ordered W₀.₅Mo₀.₅Te₂ (No. 8), freestanding sheet, N = 2 layers by DFT (LDA) (remark: doubtful) -> EA 4.03 eV
InGa4AlN6 (Cm), (010) surface, 14.7 Å film by DFT (r2SCAN) -> EA 4.10 eV
Sn2Ge6S3Se5, sheet by DFT (PBEsol) -> EA 3.79 eV
TlSbPBr(112̄0) slab (No. 160), 6.0 Å thin film by DFT (PBEsol) -> EA 3.63 eV
rock-salt PbTe(001) slab (No. 225), 16.4 Å thin film by DFT (PBE) -> EA 3.76 eV [experiment: PbTe (cubic, Fm-3m): electron affinity = 4.6 eV (298 K)]
ordered GaP₀.₅Sb₀.₅(100) slab (No. 31), 4.1 Å thin film by DFT (PBEsol) -> EA 3.81 eV
Sn₂ZnO₃(100) slab (No. 12), 8.9 Å thin film by DFT (LDA) -> EA 3.26 eV
ordered AlP₀.₆As₀.₄(112̄0) slab (No. 160), 4.0 Å thin film by DFT (PBE) -> EA 3.72 eV
WS₂ (No. 194), freestanding sheet, N = 3 layers by HSE06@PBE -> EA 3.70 eV [experiment: WS2 (R3m): electron affinity = 3.62 eV (film, 1 layer, inverse photoemission with UPS)]
wolframite-type ScTaO₄(001) slab, 10.3 Å thin film by DFT (PBEsol) -> EA 3.44 eV
ordered W₀.₅Mo₀.₅S₂ (No. 8), freestanding sheet, N = 2 layers by DFT (LDA) (remark: doubtful) -> EA 4.44 eV
ordered Ga₀.₅Al₀.₅As(010) slab (No. 8), 6.0 Å thin film by DFT (PBEsol) -> EA 5.01 eV
3R-MoSSe (R3m), sheet, 1 layer by SCAN (remark: doubtful) -> EA 4.46 eV
Sb₂Te₃ (No. 166), freestanding sheet, N = 2 layers by PBE+D3 -> EA 3.45 eV
ordered Si₀.₅Ge₀.₅O₂(100) slab (No. 113), 8.7 Å thin film by PBE+D3(BJ) -> EA 5.53 eV
2H-WTe₂, freestanding sheet, N = 2 layers by DFT (LDA) -> EA 3.94 eV
ordered Sn₀.₂₅Si₀.₇₅(112̄0) slab (No. 156), slab thickness 4.0 Å, H-passivated by HSEsol -> EA 2.52 eV
ScAgP₂S₆ (No. 163), freestanding sheet, 1-layer by PBE+D3(BJ) -> EA 4.11 eV
CsCl-type CsAu(110) slab, 12.4 Å thin film by HSE06@PBE -> EA 2.18 eV [experiment: CsAu (Pm-3m): electron affinity = 1.5 eV]
MoTeSe (No. 12), freestanding sheet, N = 2 layers by DFT (LDA) -> EA 4.01 eV
AuGaTe₂(112̄0) slab (No. 156), 6.6 Å thin film by DFT (LDA) -> EA 4.94 eV
Ta3N5 (Cmcm), (001) surface, 15.4 Å film by DFT (PBEsol) -> EA 3.60 eV
ordered Hf₀.₅Zr₀.₅Se₁.₅S₀.₅, freestanding sheet by DFT (PBEsol) -> EA 5.26 eV
Cu₂GaBS₄(100) slab (No. 82), 7.6 Å thin film by DFT (PBEsol) -> EA 4.15 eV